Computed values

Q: What does HISS give for a two-dimensional (2D) nanosheet of Ta₂W₂S₇Se (Cm) (layer number N = 1)?
A: The computed smallest direct gap is 0.688 eV.

Q: What does HSE06 give for the (010) face of Cs₂AuCdO (P2₁/m) (4.9 Å slab)?
A: The computed smallest direct gap is 1.571 eV.

Q: What does HSE06 give for Au₂ZnAt₄ (I4̄2m)?
A: The computed smallest direct gap is 1.005 eV.

Q: What does HSE06 give for the (010) surface of Sr2AlGeP (P21/m) (12.7 Å film)?
A: The computed smallest direct gap is 0.800 eV.

Measurements on Ba2YNbO6 (Fm-3m) find a band gap of 3.8 eV (powder, diffuse reflectance).
Q: What does AM05 give for Ba2YNbO6 (Fm-3m)?
A: The computed smallest direct gap is 2.920 eV.

Q: What does SOGGA give for the (010) face of RbSbF₃Br (P1̄) (6.8 Å slab)?
A: The computed smallest direct gap is 3.917 eV.

Task: estimate the HSE12s result for the (111) surface of Mg2C (Fm-3m) (18.8 Å film).
Answer: computed smallest direct gap 1.445 eV

Q: What does HISS give for the (010) surface of YNbN2O (Pmc21) (12.3 Å film)?
A: The computed smallest direct gap is 3.747 eV.

Q: What does LDA give for the (100) face of B₅As₃Sb₂ (C2) (7.8 Å slab)?
A: The computed smallest direct gap is 0.407 eV.

Q: What does HSE06 give for the (110) face of Fr₂RbLuF₆ (Fm3̄m) (10.2 Å slab)?
A: The computed smallest direct gap is 6.854 eV.

Task: estimate the SG4 result for the (110) face of Cs₂KRhCl₆ (Fm3̄m) (11.2 Å slab).
Answer: computed smallest direct gap 1.285 eV

Task: estimate the HSE06@PBE result for a (001)-oriented film of KHgSe (slab thickness of about 7 Å, surface indexed in the ordered cell).
Answer: computed smallest direct gap 1.750 eV

Q: What does HSE06 give for the (112̄0) face of Na₃LaCl₆ (R3̄) (10.5 Å slab)?
A: The computed smallest direct gap is 5.721 eV.

Q: What does r²SCAN+SOC give for K3Na2I5 (Immm)?
A: The computed smallest direct gap is 4.055 eV.

Task: estimate the r²SCAN+rVV10 result for the (112̄0) face of KHBr₂ (P6₃/mmc) (10.2 Å slab).
Answer: computed smallest direct gap 5.173 eV

Task: estimate the HSE06 result for Ba₂Zr₃O₈ (C2/m).
Answer: computed smallest direct gap 5.729 eV

Task: estimate the HISS+SOC result for the (001) face of RbNaZnS₂ (C2/c) (10.6 Å slab).
Answer: computed smallest direct gap 3.585 eV

Q: What does HISS give for the (110) face of BaCuAs (I4₁md) (4.7 Å slab)?
A: The computed smallest direct gap is 1.020 eV.

Experimentally, GaP0.6As0.4 (alloy, F-43m) has a smallest direct gap of 2.16 eV (polycrystal, 1e+17 carriers per cm³, 300 K, electroreflectance).
Task: estimate the HISS result for the (100) face of Ga₅P₃As₂ (Imm2) (3.9 Å slab).
Answer: computed smallest direct gap 2.711 eV

Experimentally, bulk Rb2ZrCl4Br2 (alloy, Fm-3m) has an optical gap of 3.78 eV (optical band gap).
Task: estimate the HSE12 result for the (101) surface of Rb2ZrCl4Br2 (I4/m) (11.9 Å film).
Answer: computed smallest direct gap 4.989 eV

Task: estimate the HSE06 result for the (100) face of BeHgS₂ (Pna2₁) (6.4 Å slab).
Answer: computed smallest direct gap 3.018 eV

Task: estimate the PBEsol result for the (100) face of CaBiS₂Cl (C2/m) (19.7 Å slab).
Answer: computed smallest direct gap 1.240 eV

Q: What does HSE06 give for a two-dimensional (2D) nanosheet of SnGeS₂Se₂ (P2₁/m) (N = 3 layers)?
A: The computed smallest direct gap is 1.119 eV and the hole mass (harmonic mean over directions) is 0.444 m_e.

Q: What does HSE12 give for a (001) film of ZnWO4 (about 8 Å thick ({101} on the underlying tetragonal axes), with Se for the outermost O)?
A: The computed smallest direct gap is 1.333 eV.